Comparing methods with experiment: C12

γ-CuI
- calculated, PBE+U: 27.31 GPa
- calculated, PBE0: 31.6 GPa
- calculated, revTPSS: 37.6 GPa
- calculated, HSE06: 31 GPa
- calculated, r²SCAN: 37.7 GPa
- experiment: 30.7 GPa (sphalerite)

calcite CaCO3 (R-3c)
- calculated, SCAN: 72.2 GPa
- calculated, HSE06+D3: 66.6 GPa
- calculated, LDA: 76.4 GPa
- calculated, optB86b-vdW: 64.2 GPa
- calculated, PBEsol: 64.8 GPa
- experiment: 57.9 GPa (calcite)
- experiment: 53.9 GPa (calcite)

LiNbO3-type LiTaO3
- calculated, PBEsol: 51.16 GPa
- calculated, LDA: 57.95 GPa
- calculated, PBE: 50.12 GPa
- calculated, r²SCAN: 53.35 GPa
- calculated, MACE-MPA-0+D3(BJ) (machine-learned potential): 54.31 GPa
- experiment: 47 GPa (trigonal, single crystal, constant electric field)
- experiment: 46.43 GPa (296 K, ultrasonic velocities)
- experiment: 46.5 GPa (single crystal)

Be3Al2Si6O18 (P6/mcc)
- calculated, HSE06: 133 GPa
- calculated, r²SCAN: 132 GPa
- calculated, PBE0: 134 GPa
- calculated, PBE: 121 GPa
- calculated, PBEsol: 127 GPa
- experiment: 128.9 GPa (hexagonal, single crystal, 298 K)
- experiment: 123.8 GPa (beryl, single crystal, 298 K)

α-Hg
- calculated, HSE03: 19.49 GPa
- calculated, PBEsol: 38.46 GPa
- calculated, HSE06: 19.86 GPa
- experiment: 28.9 GPa (rhombohedral, single crystal, 83 K, adiabatic)

zinc-blende InAs (F-43m)
- calculated, PBE: 37.33 GPa
- calculated, LDA: 47.9 GPa
- calculated, PBEsol: 44.47 GPa
- calculated, HSE06: 44.4 GPa
- calculated, r²SCAN: 43.86 GPa
- experiment: 45.3 GPa (cubic ZnS structure)
- experiment: 45.4 GPa (zincblende)
- experiment: 45.29 GPa (300 K)
- experiment: 45.26 GPa (zinc blende, 300 K)

LaB6 (Pm-3m)
- calculated, r²SCAN: 23.69 GPa
- calculated, PBE: 25.55 GPa
- calculated, HSE06: 25.9 GPa
- calculated, LDA: 28.7 GPa
- calculated, PBEsol: 26.37 GPa
- experiment: 18.2 GPa (single crystal, 300 K, sound velocity)
- experiment: 18 GPa (single crystal, 200 K, ultrasonic)

rutile ZnF2 (P42/mnm)
- calculated, HSE06: 91.6 GPa
- calculated, LDA: 120 GPa
- calculated, PBE: 79 GPa
- calculated, r²SCAN: 105 GPa
- calculated, PBE0: 92.8 GPa
- experiment: 91.8 GPa

Li2B4O7 (I41cd)
- calculated, HSE06: 7.5 GPa
- calculated, r²SCAN: -2 GPa
- calculated, LDA: -6.4 GPa
- calculated, PBEsol: -0.6 GPa
- calculated, PBE0: 6.8 GPa
- experiment: 3.57 GPa (tetragonal (4mm), single crystal)
- experiment: 1.5 GPa (tetragonal)

berlinite-type GaPO4
- calculated, r²SCAN: 21.9 GPa
- experiment: 21.81 GPa (alpha-quartz type, single crystal, 298 K)

rutile MnF2 (P42/mnm)
- calculated, PBEsol: 85.7 GPa
- calculated, LDA: 103 GPa
- calculated, HSE06: 81.5 GPa
- calculated, rev-vdW-DF2: 82.8 GPa
- calculated, PBE0: 81.7 GPa
- experiment: 81.6 GPa (rutile, single crystal, ultrasonic light diffraction)
- experiment: 79.7 GPa (295 K, average of earlier room-temperature measurements)
- experiment: 82 GPa (single crystal, 200 K, ultrasonic velocity)

eta-MgZn2 (P63/mmc)
- calculated, r²SCAN: 57.2 GPa
- experiment: 45.5 GPa (single crystal, single-crystal measurement)
- experiment: 45.45 GPa